Computed values

DFT (r2SCAN) predicts that RbCdInBr6 (rubidium cadmium indium bromide) (space group P312, trigonal) has a lattice parameter a of 7.069 Å, a unit cell dimension c of 7.684 Å, a ρ_calc of 3.955 g cm⁻³ and an avg. NN distance rNN of 2.792 Å. DFT-PBEsol gives ZrTi3Ta4Si4 (zirconium titanium tantalum silicide) (space group I4mm, tetragonal) an enthalpy of formation of -0.6 eV per atom. PET-OMat-S (machine-learned potential) gives intermetallic BaAgGa (space group P4/nmm, tetragonal) a bulk modulus B0 of 23 GPa. DFT (LDA) gives intermetallic V2In (space group I4/mmm, tetragonal) (-2% biaxial strain in the (001) plane) a N(E) within ~0.2 eV of EF of 0.664 states/eV per atom, a mean magnitude of the group velocity on the Fermi surface of 3.654 10⁵ m/s, an E_strain of 11.90 meV/atom and a direction-averaged in-plane stress σip (positive for tension) of -6.358 GPa. In the lab, unstrained ZrGeO4 (I41/a) shows a highest zone-centre phonon of 802 cm⁻¹ (powder, Raman spectroscopy). PET-MAD-S 1.6 (machine-learned potential) gives ZrGeO4 (space group I41/a) (+1.5% biaxial strain in the (001) plane) (remark: without LO-TO splitting) a highest Γ-point phonon frequency of 760 1/cm. BEEF-vdW predicts that ZrTiTe4 (zirconium titanium telluride) (space group P2/m, monoclinic) (-3% uniaxial strain along [001]) (remark: doubtful) has a N(E) within ~0.2 eV of EF of 0.380 states/eV per atom. BEEF-vdW gives Pt2 S2 Se4 Ti1 (space group Cm, monoclinic) a mean atomic volume of 23 A^3/atom. hybrid DFT (HSE06) gives S1 Te4 Zn5 (space group R3m, rhombohedral) a computed bandgap of 1.5 eV. DFT-PBEsol predicts that TaNb3V2C3 (space group P3m1) (remark: without LO-TO splitting) has a highest Γ-point phonon frequency of 672 1/cm. PET-MAD-S 1.6 (machine-learned potential) predicts that F1 Te1 Y1 (space group P63mc, hexagonal) (remark: without LO-TO splitting) has a highest Γ-point phonon frequency of 294 1/cm. PBEsol+SOC predicts that Rh7In (space group Fm-3m) has a computed bandgap of 0.0 eV. AFQMC predicts that BeMgSe2 (beryllium magnesium selenide) (space group C2, monoclinic) has an E_coh per atom of 3.750 eV per atom. TM gives Au3NbTe4 (gold niobium telluride) (space group P-43m, cubic) (-2% biaxial strain in the (110) plane) an E_strain of 4.876 meV/atom and a direction-averaged in-plane stress σip (positive for tension) of -1.304 GPa. hybrid DFT (HSE06) predicts that intermetallic MoRuAu (space group I4mm, tetragonal) has a lowest zone-center optical phonon frequency (negative if imaginary) of 93.47 1/cm. As measured, unstrained YTaO4 (M' (modified monoclinic), P2/c) has a highest zone-centre phonon of 818 cm⁻¹ (powder, Raman-active modes only, Raman spectroscopy). DFT-PBEsol gives M'-yttrium tantalate (+2% biaxial strain in the (100) plane) (remark: without LO-TO splitting) a highest Γ-point phonon frequency of 796 1/cm. DFT (r2SCAN) predicts that intermetallic TiCuAl2 (space group P4/mmm, tetragonal) has a ρ_calc of 4.754 g cm⁻³, an avg. NN distance rNN of 2.714 Å, a lattice parameter a of 3.924 Å, a unit cell dimension c of 3.751 Å and an avg. NN distance at the Ti site (12 neighbors) of 2.735 Å. DFT-PBEsol predicts that intermetallic Li2AgZn (space group P4/mmm, tetragonal) (at 6 GPa) has a lowest zone-center optical phonon frequency (negative if imaginary) of 120.8 1/cm. hybrid DFT (HSE06) predicts that intermetallic RuRh3 (space group I4/mmm, tetragonal) has a lowest zone-center optical phonon frequency (negative if imaginary) of 169.7 1/cm. GFN1-xTB (tight binding) predicts that hexagonal boron nitride (+2.4% biaxial strain in the (0001) plane, other dimensions held) has an E_strain of 33.34 meV/atom and a direction-averaged in-plane stress σip (positive for tension) of 22.52 GPa. DFT (r2SCAN) gives Zr3CoNi2Si3 (zirconium cobalt nickel silicide) (space group P-62m, hexagonal) a mean atomic volume of 15 A^3/atom. MACE-MPA-0+D3(BJ) (machine-learned potential) gives CsOsF6 (cesium hexafluoroosmate(V)) (space group R-3m, rhombohedral) a single-crystal elastic constant C44 of 3.83 GPa, a Poisson's ratio (Voigt–Reuss–Hill average) of 0.260, a polycrystalline P-wave velocity of 2.223 km/s, a speed of sound (shear waves, polycrystal) of 1.266 km/s and a Debye temperature from elastic constants of 154.9 K. r²SCAN-L predicts that LaCd2SnGe (lanthanum cadmium tin germanide) (space group I4mm, tetragonal) has a N(E) within ~0.2 eV of EF of 0.365 states/eV per atom. MACE-MPA-0 (machine-learned potential) gives intermetallic HfVW (space group P4/nmm, tetragonal) a mean atomic volume of 17 A^3/atom. DFT-PBEsol gives Mg2 Pb2 S3 Se1 (space group Pmm2, orthorhombic) (remark: without LO-TO splitting) a highest Γ-point phonon frequency of 327 1/cm. DFT (r2SCAN) predicts that In3 S3 Sb1 (space group Cm, monoclinic) has a lowest zone-center optical phonon frequency (negative if imaginary) of 24.95 1/cm. hybrid DFT (HSE06) gives Ba2 Er1 O6 P1 (space group Fm-3m, cubic) (+1.6% uniaxial strain along [110]) a largest atomic spin magnetic moment of 2.964 μ_B. DFT (r2SCAN) gives intermetallic CaScPt2Zn (space group I-4m2, tetragonal) a phonon-limited basal-plane resistivity at 300 K of 23.48 μΩ·cm, a ρc (phonon-limited, 300 K) of 14.53 μΩ·cm, an electron-phonon coupling strength λ of 0.258 and an electron mean free path (EMFP) at 300 K of 9.461 nm. LDA (VWN) gives TiTa2WN4 (space group P3m1) a N(E) within ~0.2 eV of EF of 0.270 states/eV per atom. DFT (r2SCAN) gives RhRuAl2 (space group Fm-3m) (remark: without LO-TO splitting) a highest Γ-point phonon frequency of 346 1/cm. DFT (LDA) gives intermetallic SrCaPt3Zn (space group R3m, rhombohedral) (+1.5% uniaxial strain along [1-100]) a mean atomic volume of 18 A^3/atom. DFT-PBEsol gives VCr3Se3S3 (space group P1) (remark: not the ground state) a polycrystalline P-wave velocity of 5.138 km/s, a speed of sound (shear waves, polycrystal) of 3.142 km/s and a Debye temperature from elastic constants of 398.3 K. DFT (r2SCAN) predicts that Cd1 Se2 Te1 Zn2 (space group P3m1, trigonal) has a computed bandgap of 0.3 eV.